## NaInTe2 (I4/mcm), geometry: r2SCAN-rVV10
G0W0@r²SCAN, plus r²SCAN's shift by spin-orbit coupling results
computed energy band gap: 1.61 eV

## wurtzite-stannite Cu2CdGeS4 (Pmn2_1)
GGA-PBEsol results
computed energy band gap: 0.43 eV
measured: band gap 2.05 eV (orthorhombic wurtzite-like, quoted from earlier experiment)

## spinel HgIn2S4, based on the r2SCAN crystal structure
PBE0 results
computed energy band gap: 2.04 eV
measured: band gap 2.0 eV (spinel, 300 K, direct, optical)

## alpha-MnMoO4
r²SCAN results
computed energy band gap: 1.92 eV

## matlockite-type BaClF (P4/nmm)
rVV10 results
computed energy band gap: 5.22 eV

## Na3Li(SO4)2·6H2O (R3c)
r²SCAN results
computed energy band gap: 5.94 eV

## antifluorite K2Se (Fm-3m), geometry: r2SCAN-rVV10
DD-RSH-CAM with spin-orbit coupling results
computed energy band gap: 4.37 eV

## Ca3Al2Si3O12 (Ia-3d)
RPBE results
computed energy band gap: 4.95 eV

## B3 AlSb, geometry: r2SCAN-rVV10
G0W0@PBE results
computed energy band gap: 1.84 eV
measured: band gap 1.6 eV (zincblende, 0 K)

## cubic Cu3N, based on the r2SCAN crystal structure
CAM-B3LYP results
computed energy band gap: 3.40 eV
measured: band gap 1.75 eV

## BiPS4 (Ibca), geometry: r2SCAN-rVV10
PBEsol-1/2 results
computed energy band gap: 2.65 eV

## CaAlSiN3 (Cc), based on the r2SCAN crystal structure
HISS results
computed energy band gap: 5.44 eV
measured: CaAlSiN3 (orthorhombic, Cmc21): band gap 4.91 eV